r²SCAN with spin-orbit coupling in second variation gives spinel cadmium chromite an orbital moment of the most magnetic atom in r2SCAN of -0.026 μB.

r²SCAN+rVV10 gives WCuF$_8$ (No. 194) (remark: the magnetic order is undecided) a net moment of 0.00 μB/atom.

r2SCAN gives SnZnV$_6$ (No. 141) a calculated band gap of 0.20 eV.

r2SCAN predicts that MnFe3B2 (Fmm2) has a net moment of 1.61 μB/atom.

r²SCAN+U predicts that Fe3InRh2O9 (R-3c) has a shear modulus of 78 GPa and a Young's modulus of 207 GPa.

r2SCAN gives TlAuZr (No. 194) a volume of 21.1 Å³/atom.

r2SCAN gives Ru3Sn (Pmmn) a calculated band gap of 0.00 eV.

r2SCAN gives LaFe4Al8 (P1) a density of 4.78 g/cm³, an energy above competing phases of 53 meV/atom, a cohesive energy of 4.23 eV/atom and a states at Fermi level of 0.43 per eV per atom.

r2SCAN gives AuWTiHf (No. 129) an energy above competing phases of 101 meV/atom and a states at Fermi level of 0.73 per eV per atom.

r2SCAN predicts that Bi$_3$Ag$_5$Sr (No. 1) has a density of 8.86 g/cm³, an energy above competing phases of 36 meV/atom, a cohesive energy of 2.76 eV/atom and a states at Fermi level of 0.20 per eV per atom.

r2SCAN predicts that CoCr$_2$P$_3$ (No. 62) has a calculated band gap of 0.00 eV.

HSE06 fit to orders, Monte Carlo predicts that NiV2O6 (P21/c) (transition: Néel) has a Néel temperature by the fit to orders in HSE06 of 10 K. When NiV2O6 (P-1) is measured, the Néel temperature is 16.4 K.

r2SCAN gives TcLi$_2$Cl$_6$ (No. 162) an energy of formation of -1.44 eV/atom.

r²SCAN+rVV10 gives In$_2$Sb$_2$S (11$\bar{2}$3) (No. 166) a work function of 4.96 eV.

HSE06 gives TcSnCa$_2$O$_6$ (No. 14) an energy of formation of -2.29 eV/atom.

HSE06 predicts that RhScNiO$_5$ (No. 14) (remark: the magnetic order is undecided) has a net moment of 0.25 μB/atom.